First-principles data

With SOGGA, we obtain for gadolinium at the niobium position (Gd_Nb) in ferroelectric LiNbO3 (substitution level 1/8) a theoretical largest gap near EF of 3.120 eV and a theoretical gap between the highest occupied and lowest unoccupied levels of 0.000 eV. As measured, undoped LiNbO3 (R3c) has an optical gap of 3.83 eV (optical absorption).

With HSE12s, we obtain for HfSeTe [P3m1] a DOS near EF (about ±0.4 eV) of 0.115 states/eV per atom.

Calculations on ordered In0.5Al0.5P [I-42d] with HSE06 hybrid DFT yield a theoretical band gap of 2.37 eV. Measurements on In0.5Al0.5P (alloy, F-43m) find a smallest direct gap of 2.69 eV (film, 5 K).

Calculations on a neutral yttrium antisite on the indium site (Y_In) (9-fold site) in Y3PdIn5 [P31m] (calculated in a cell of 27 atoms) with HSE06 hybrid DFT yield a DOS near EF (about ±0.4 eV) of 0.368 states/eV per atom.

With PET-MAD-S 1.6 (machine-learned potential), we obtain for hafnium at the zirconium position (Hf_Zr) (site 1 of 4) in ordered Zr0.625Ti0.375N [Cmm2] (substitution level 1/10) a substitution energy of -0.09 eV.

Calculations on a neutral In vacancy in Sr3InO [Pmma] (30-atom cell) with r2SCAN meta-GGA yield a DOS near EF (about ±0.4 eV) of 0.527 states/eV per atom.

With HSE12, we obtain for zinc at the gallium position (Zn_Ga) in La2Cu2Ga [P4/mbm] (substitution level 1/6) a DOS near EF (about ±0.4 eV) of 0.560 states/eV per atom.

With AM05, we obtain for a neutral ruthenium antisite on the tellurium site (Ru_Te) in RuSeTe [P213] (24-atom cell, chemical potentials of the pure elements) (remark: doubtful: it includes the strain energy of another functional's geometry) a defect formation enthalpy ΔHf of 3.88 eV.

Calculations on a (10-11) slab of Sc2Ag2C [R-3m] (thickness t = 11.2 Å) with HSEsol yield a DOS near EF (about ±0.2 eV) of 0.368 states/eV per atom.

Calculations on Sc2BiTe [C2/m] with HSE06 hybrid DFT yield a theoretical band gap of 0.00 eV.

Calculations on H8N2ClF [F-43m] with HSE06+BSE yield an exciton binding energy (lowest direct state) of 1.052 eV, an excitation energy of the lowest-lying bright excitonic state of 6.040 eV and a 589 nm refractive index with excitonic contributions included of 1.684.

With r2SCAN meta-GGA, we obtain for O substituting for N (6-fold site) in Y4TaN5 [I4] (1 in 20) a substitution energy of -2.15 eV.

With DFT-LDA, we obtain for the (010) surface of NiAsS [Pca21] (11.2 Å film) a work function φ of 4.92 eV.

With DFT (PBEsol), we obtain for TiNb2CN2 [I4/mmm] a formation energy per atom of -1.19 eV atom⁻¹.

With HSE06 hybrid DFT, we obtain for PdAu3Cu2Sn8 [Pm] a formation energy per atom of -0.14 eV atom⁻¹.

With r²SCAN+rVV10, we obtain for gallium at the aluminum position (Ga_Al) in InAlTe3 [R3m] (substitution level 1/7) a substitution energy of -0.01 eV.

Calculations on a (110) slab of Ti4FeRh [P4/mmm] (thickness t = 6.4 Å) with DFT (PBEsol) yield a DOS near EF (about ±0.2 eV) of 1.189 states/eV per atom.

Calculations on a (010) slab of Pt5NiGe3 [Amm2] (thickness t = 5.8 Å) with DFT (PBEsol) yield a work function φ of 5.10 eV.

Calculations on the (11-20) surface of PdAs2O6 [P-31m] (9.8 Å film) with MACE-MPA-0 (machine-learned potential) (remark: doubtful: the cells may differ in a second way, such as a distortion that only some of them made, so their differences needn't come from the stated change) yield a surface formation energy of 0.78 J m-2.

With r2SCAN meta-GGA, we obtain for YCu4 [Fmmm] a DOS near EF (about ±0.4 eV) of 0.434 states/eV per atom.

Calculations on a (100) slab of Ba2ScO4 [I4/mmm] (thickness t = 6.2 Å) with DFT (PBEsol) yield a work function φ of 4.36 eV.

Calculations on BeMg2TeSeS [Cm] with r²SCAN+D4 yield an electron band mass of 0.42 m_e.

With HSE06 hybrid DFT, we obtain for a (0001) slab of IrCo2Al4 [R-3m] (thickness t = 19.4 Å) a theoretical band gap of 0.00 eV.

Calculations on silver at the palladium position (Ag_Pd) (5-fold site) in Sr3Pd4Sn7 [P-1] (substitution level 1/8) with WC (remark: doubtful: it includes the strain energy of another functional's geometry) yield a substitution energy of 1.04 eV.